Computed values

CoRhSn4 [C2/c, monoclinic]
functional: r²SCAN
mean Bader charge on cobalt atoms: -0.46 e
mean Bader charge on rhodium atoms: -0.86 e
mean Bader charge on tin atoms: 0.33 e

LuRu2 [P63/mmc]
functional: r²SCAN
mean Bader charge on lutetium atoms: 1.57 e
mean Bader charge on ruthenium atoms: -0.78 e

15R-BaMnO3 [R-3m]
functional: r2SCAN+U
shear modulus μ: 49.9 GPa
Young's modulus of elasticity: 130 GPa
Poisson's ratio: 0.30
ρ_calc: 6.02 g/cm3
bulk modulus: 108 GPa
Ranganathan–Ostoja-Starzewski anisotropy index: 1.8
observed: BaMnO3 (β, hexagonal, P63/mmc): density = 6.11 g/cm³ (X-ray density)

Mg4PdY [Pmma, orthorhombic]
functional: r²SCAN
plasma energy: 3.86 eV
RMS Fermi velocity: 4.93 ×10⁵ m/s
interconnect figure of merit ρλ: 17.4 ×10⁻¹⁶ Ω m²
plasma frequency along the direction where it is lowest: 2.86 eV
Drude plasma energy (maximum over directions): 4.50 eV
electrical resistivity times electron mean free path (ρ·λ) for transport along the best axis: 13.4 ×10⁻¹⁶ Ω m²

PdRhZr [Cm, monoclinic]
functional: r²SCAN
n(Zr 4d) per atom summed over filled states: 2.8
centroid of the occupied Zr 4d PDOS (E_F = 0): -2.95 eV
n(Rh 4d) per atom summed over filled states: 8.3
centroid of the occupied Rh 4d PDOS (E_F = 0): -2.57 eV
n(Pd 4d) per atom summed over filled states: 9.2
centroid of the occupied Pd 4d PDOS (E_F = 0): -3.49 eV

InZn28 [I-43m, cubic]
functional: r²SCAN
n(Zn 3d) per atom summed over filled states: 10
centroid of the occupied Zn 3d PDOS (E_F = 0): -7.89 eV
n(In 5s) per atom summed over filled states: 1.7
centroid of the occupied In 5s PDOS (E_F = 0): -6.03 eV
n(In 5p) per atom summed over filled states: 3.3
centroid of the occupied In 5p PDOS (E_F = 0): -4.34 eV

Ir4MgSc [F-43m, cubic]
functional: r²SCAN
interband contribution to ε_2 at 3 eV: 16
interband contribution to ε_2 at 5 eV: 6.8

AsPSc4Te2 [P2/m, monoclinic]
functional: r²SCAN
n(P 3p) per atom summed over filled states: 4.1
centroid of the occupied P 3p PDOS (E_F = 0): -3.56 eV
n(Te 5s) per atom summed over filled states: 1.7
centroid of the occupied Te 5s PDOS (E_F = 0): -12.29 eV
n(Te 5p) per atom summed over filled states: 4.7
centroid of the occupied Te 5p PDOS (E_F = 0): -3.90 eV

BiRuSe [P21/c, monoclinic]
functional: r2SCAN + SOC
spin splitting of the valence band: 0.00 meV
spin-splitting coefficient α_VB: 0.00 eV Å
conduction band spin-splitting energy: 0.00 meV
CB spin-splitting coefficient α: 0.00 eV Å

EuGeKSe4 [P21/m, monoclinic]
functional: r2SCAN+rVV10
centroid of the occupied Ge 4s PDOS (E_F = 0): -9.91 eV
n(Ge 4p) per atom summed over filled states: 2.3
n(Se 4p) per atom summed over filled states: 4.6
centroid of the occupied Se 4p PDOS (E_F = 0): -2.41 eV

MgOSc2Ti [P4/mmm, tetragonal]
functional: r²SCAN
Sc-site V_zz: 1.45 ×10²¹ V/m²
asymmetry parameter η of the Sc EFG tensor: 0.54
magnitude of the Sc quadrupole coupling constant: 7.74 MHz
position of the highest-frequency peak in the scandium NQR spectrum: 1.61 MHz
Mg-site V_zz: 0.14 ×10²¹ V/m²
asymmetry parameter η of the Mg EFG tensor: 0.00

O7SrTi2Zn2 [Imm2, orthorhombic]
functional: r²SCAN
electron DOS effective mass: 7.5 mₑ
conduction band effective density of states N_c at 300 K: 5.2e+20 cm⁻³
E_CB2 − E_CB1: 0.52 eV
hole mass: 4.9 mₑ
effective hole mass for density of states calculations: 9.8 mₑ
effective valence band density of states (300 K): 7.7e+20 cm⁻³

AlSc2 [P63/mmc, hexagonal]
functional: r²SCAN
free-carrier plasma energy without interband screening: 2.96 eV
minimum principal-axis bare plasma energy ħω_p,min: 2.67 eV
lowest plasmon energy: 13.79 eV
quasi-static Q_LSPR (−ε_1/ε_2) at 633 nm: 0.14
fraction of incident sunlight absorbed by an opaque specimen: 47 %
light transmittance τ_v of a 10 nm layer: 34 %

AlBiIn2Se6 [C2/c, monoclinic]
functional: r2SCAN+rVV10
n(Bi 6s) per atom summed over filled states: 2.0
Bi 6s-band center vs. VBM (occupied states): -9.93 eV
n(Bi 6p) per atom summed over filled states: 2.2
n(In 5s) per atom summed over filled states: 1.0
In 5s-band center vs. VBM (occupied states): -5.88 eV
n(In 5p) per atom summed over filled states: 1.6

Na2NpS6Sc2 [C2/m, monoclinic]
functional: r²SCAN
E_form: -1.96 eV atom⁻¹

CaCu5Sc4 [P4/mmm, tetragonal]
functional: r²SCAN
n(Sc 3d) per atom summed over filled states: 2.0
centroid of the occupied Sc 3d PDOS (E_F = 0): -1.88 eV
n(Cu 3d) per atom summed over filled states: 9.7
centroid of the occupied Cu 3d PDOS (E_F = 0): -3.28 eV

Ni5O8 [C2/m, monoclinic]
functional: GW (G0W0 from r2SCAN)
calculated E_g^dir: 1.47 eV
calculated band gap including spin-orbit coupling: 1.30 eV
spectral weight of the quasiparticle peak at the VBM: 0.62
quasiparticle renormalization factor Z at the CBM: 0.64

Au2Ca3PdSn3 [P-62m, hexagonal]
functional: r²SCAN
real part of the dielectric function at 633 nm: -7.6
ε_2 at 633 nm: 21

Ba4Pt3 [I-43d, cubic]
functional: r²SCAN
B_0: 36 GPa

SrPtAuAl5 [Imm2]
functional: r²SCAN
mean Bader charge on strontium atoms: 1.39 e
mean Bader charge on platinum atoms: -4.26 e
mean Bader charge on gold atoms: -3.58 e
mean Bader charge on aluminum atoms: 1.29 e

SbTe3Y4 [I4/mmm, tetragonal]
functional: r2SCAN+rVV10
n(Y 4d) per atom summed over filled states: 2.2
n(Sb 5s) per atom summed over filled states: 1.5
centroid of the occupied Sb 5s PDOS (E_F = 0): -10.17 eV
n(Sb 5p) per atom summed over filled states: 3.9
centroid of the occupied Sb 5p PDOS (E_F = 0): -3.20 eV
n(Te 5s) per atom summed over filled states: 1.6

Sc6C3P [P21/m]
functional: r²SCAN
maximum spin moment within an atomic sphere: 0.08 μ_B

Y4IrTeSe2 [P2/m]
functional: r2SCAN+rVV10
B_0: 69 GPa

CuGd2O12Se4 [P21/c, monoclinic]
functional: r2SCAN+U
V/N: 14.7 Å³/atom
observed: volume = 14.70 Å³/atom (diffraction)